First-principles data

TiNiPt6 (space group P4/mmm), (100) surface plane by DFT (r2SCAN) → surface energy 2.08 J/m²
Rb2SnCl6 (space group Fm-3m) by r2SCAN+rVV10 → volume 27.9 Å³ per atom [expt.: volume = 28.94 Å³/atom (diffraction)]
BaS4O13 (space group C2/c) by derived from DFT (r2SCAN) → band gap of the r2SCAN run from which G0W0 starts 5.73 eV
TaFeSi2 (space group Pbam) by DFT (r2SCAN) → energy of formation -0.43 eV per atom
VNiGa (space group P63/mmc) by DFT-PBEsol → computed band gap 0.00 eV
HfRh3 (space group Pm-3m) by DFT (r2SCAN) → volume 15.0 Å³ per atom [expt.: volume = 14.96 Å³/atom (diffraction)]
Co3ZnB2 (space group C2/m), (11-2) surface by DFT (r2SCAN) → work function 4.77 eV
SiTe (space group Cmc21), light: sun, lifetime: 1, gap: HSE06, bands: semilocal by HSE06, with r2SCAN's spin-orbit correction → computed band gap in the cell 0.93 eV [expt.: SiTe (amorphous): optical gap = 1.24 eV (mobility edge to mobility edge transition, pump-probe reflectivity)]
Au8Cd (space group I4/mmm) by DFT (r2SCAN) → volume 17.7 Å³ per atom
FeO (space group C2/c), start: HSE06 by spin-polarised G0W0@HSE06 (with PBEsol+U's spin-orbit coupling added) → band gap by G0W0 from HSE06 with spin-orbit coupling 2.39 eV, splitting of the conduction edge between the spins by G0W0 from HSE06 with spin-orbit coupling 0.00 eV, margin from the conduction edge up to the lowest empty d level by G0W0 from HSE06 with spin-orbit coupling 1.17 eV
K3AlF6 (space group Fm-3m) by DFT (r2SCAN) → energy of formation -3.42 eV per atom [expt.: K3AlF6 (I41/a): formation enthalpy = -3358.1 kJ/mol, or -3.4804 eV/atom]
Al2AsP (space group P-4m2), (100) surface plane by DFT (r2SCAN) → surface energy 0.94 J/m²
GdNi2 (space group Fd-3m) by DFT (r2SCAN) → largest atomic moment 7.13 μB, magnetisation 1.80 T, size of the spin polarisation at Fermi level 19 %, lead of parallel spins over the best other order 8 meV per magnetic atom [expt.: saturation magnetisation = 1.696 T (MgCu2 type, 0 K)]
TiTa2O6 (space group C2/m) by DFT (r2SCAN) (remark: the magnetic order is undecided) → net moment 0.11 μB per atom
Cs2O (space group R-3m) by hybrid DFT (HSE06) → energy of formation -0.91 eV per atom [expt.: formation enthalpy = -345.9 kJ/mol, or -1.195 eV/atom (298 K, thermochemical tables)]
AgCuF3 (space group P21/c) by r2SCAN+U+rVV10 → shear modulus 18 GPa, Young's modulus 52 GPa